According to DFT (PBEsol), MgLi5 (space group P-62m) has a volume of 20.0 Å³ per atom.
At the rVV10 level, C2HCl5 (space group Pnma) (uniaxial strain ∥ [001]: +2.4%) shows a volume of 20.7 Å³ per atom.
According to optB88-vdW, BaPbPCl (space group R3m) has a volume of 32.4 Å³ per atom.
According to hybrid DFT (HSE06), TaNi3 (space group P63/mmc) has a volume of 11.9 Å³ per atom. When TaNi3 (Pmmn) is measured, the volume is 12.34 Å³/atom (diffraction).
At the r²SCAN+D3(BJ)-ATM level, Pd5Ag (space group C2/m) (-1% biaxial strain parallel to (001)) shows a volume of 15.0 Å³ per atom.
According to DFT (PBEsol), FePdPtAu5 (space group Pmm2) (remark: not the ground state) has a volume of 15.9 Å³ per atom.
According to DFT (PBEsol), ordered Hf0.25Zr0.5Ti0.25S2 (space group C222) has a volume of 21.9 Å³ per atom.
At the DFT (r2SCAN) level, Hg2Mg4S3Se3 (space group P3m1) shows a volume of 25.5 Å³ per atom.
According to DFT (PBEsol), ordered ScHf2.5Zr0.5N4 (space group I4/mmm) (at 2 gigapascals) has a volume of 11.2 Å³ per atom.
At the DFT (r2SCAN) level, CdAsP (space group C2) (at 1.5 gigapascals) shows a volume of 20.9 Å³ per atom.
According to HISS, TaCo2Al5 (space group I4/mmm) has a volume of 13.3 Å³ per atom.
According to MACE-MPA-0 (machine-learned potential), CoNi4Fe3 (space group I4/mmm) has a volume of 11.3 Å³ per atom.
At the DFT (r2SCAN) level, Ge2Sn2STe3 (space group P4mm) shows a volume of 28.3 Å³ per atom.
At the DFT-LDA level, LiScPdNi (space group F-43m) shows a volume of 13.8 Å³ per atom.
According to hybrid DFT (HSE06), CoRh3As4S4 (space group R3) has a volume of 15.6 Å³ per atom.
At the DFT (PBEsol) level, Sc3S4 (space group C2/m) (-2.25% biaxial strain in the (010) plane) shows a volume of 18.7 Å³ per atom.
According to PET-MAD-S 1.6 (machine-learned potential), Ti2S (space group P63/mmc) has a volume of 16.1 Å³ per atom. As measured, Ti2S (Pnnm) has a volume of 14.72 Å³/atom (diffraction).
According to DFT (PBEsol), PbCdZnSe3 (space group P3m1) has a volume of 28.9 Å³ per atom.
At the DFT (PBEsol) level, Co2NiAg3 (space group P3m1) (+1% biaxial strain parallel to (0001)) shows a volume of 13.9 Å³ per atom.
According to optPBE-vdW, In2SnO (space group P63/mmc) has a volume of 21.9 Å³ per atom.
At the hybrid DFT (HSE06) level, WCoNiCu (space group Pmmm) shows a volume of 11.9 Å³ per atom.
At the r²SCAN+SOC level, Sn2GeC5 (space group Imm2) shows a volume of 13.8 Å³ per atom.
At the r²SCAN+rVV10 level, V11Fe (space group Immm) shows a volume of 12.8 Å³ per atom.
According to vdW-DF3-opt2, InAl4P2As3 (space group I-4m2) has a volume of 23.1 Å³ per atom.